DFT results

We ran DFT (r2SCAN) on tetragonal ordered LaOI0.5Cl0.5 (P4mm, #99) and found that its theoretical SOC-corrected minimum direct gap is 3.63 eV.
We ran r2SCAN+rVV10 on rhombohedral Tl2GeTeO6 (R3, #146) and found that its theoretical SOC-corrected minimum direct gap is 2.58 eV.
When monoclinic MgCd2I6 (C2/m, #12) is calculated with r2SCAN+rVV10, the theoretical SOC-corrected minimum direct gap is 2.54 eV.
When Cs3TlMg2Br8 (P-3m1) is calculated with r2SCAN+rVV10, the theoretical SOC-corrected minimum direct gap is 4.21 eV.
We ran DFT (r2SCAN) on orthorhombic ordered Na2AuAs0.5P0.5 (Amm2, #38) and found that its theoretical SOC-corrected minimum direct gap is 0.49 eV.
When tetragonal Rb2HfBr2F4 (I4/mmm, #139) is calculated with r2SCAN+rVV10, the theoretical SOC-corrected minimum direct gap is 5.73 eV.
When BaGa2Sb2 (Pnma) is calculated with r2SCAN+rVV10, the theoretical SOC-corrected minimum direct gap is 0.30 eV. Measurements on BaGa2Sb2 (Pnma) find a band gap of 0.35 eV (orthorhombic, approximate).
When Tl2Mg2USe6 (C2/m) is calculated with r2SCAN+rVV10, the theoretical SOC-corrected minimum direct gap is 0.71 eV.
We ran DFT (r2SCAN) on trigonal Sr9Sn3O2 (P-3m1, #164) and found that its theoretical SOC-corrected minimum direct gap is 0.11 eV.
When triclinic CsHg2AuBr8 (P-1, #2) is calculated with r2SCAN+rVV10, the theoretical SOC-corrected minimum direct gap is 1.33 eV.
When monoclinic LaSnF7 (P21, #4) is calculated with DFT (r2SCAN), the theoretical SOC-corrected minimum direct gap is 6.38 eV.
When cotunnite-type SnCl2 is calculated with r2SCAN+rVV10, the theoretical SOC-corrected minimum direct gap is 3.54 eV. As measured, SnCl2 (Pnma) has a band gap of 3.9 eV (300 K, diffuse reflectance).
When monoclinic Ag3TaBr2Cl6 (C2/m, #12) is calculated with r2SCAN+rVV10, the theoretical SOC-corrected minimum direct gap is 1.36 eV.
When monoclinic OsAsTe (P21/c, #14) is calculated with DFT (r2SCAN), the theoretical SOC-corrected minimum direct gap is 1.54 eV.
When monoclinic RbPbYTe3 (P21/m, #11) is calculated with r2SCAN+rVV10, the theoretical SOC-corrected minimum direct gap is 0.87 eV.
When monoclinic Li2TeO3 (C2/c, #15) is calculated with r2SCAN+rVV10, the theoretical SOC-corrected minimum direct gap is 4.09 eV.
We ran DFT (r2SCAN) on tetragonal AgBiMo4O14 (I4, #79) and found that its theoretical SOC-corrected minimum direct gap is 2.49 eV.
We ran DFT (r2SCAN) on agricolaite (K4UO2(CO3)3) and found that its theoretical SOC-corrected minimum direct gap is 2.37 eV.
When RbScSnI6 (P312) is calculated with r2SCAN+rVV10, the theoretical SOC-corrected minimum direct gap is 2.12 eV.
We ran DFT (r2SCAN) on monoclinic Tl2CuAsO4 (P21/c, #14) and found that its theoretical SOC-corrected minimum direct gap is 1.47 eV.
We ran r2SCAN+rVV10 on tetragonal Ca4Bi2Te (I-42d, #122) and found that its theoretical SOC-corrected minimum direct gap is 1.14 eV.
We ran r2SCAN+rVV10 on hexagonal CsAgTe (P-6m2, #187) and found that its theoretical SOC-corrected minimum direct gap is 0.86 eV.
We ran r2SCAN+rVV10 on Cs2CeAc2S6 (C2/m) and found that its theoretical SOC-corrected minimum direct gap is 1.35 eV.
We ran r2SCAN+rVV10 on rhombohedral ordered Cs0.5K0.5InI4 (R-3, #148) and found that its theoretical SOC-corrected minimum direct gap is 2.62 eV.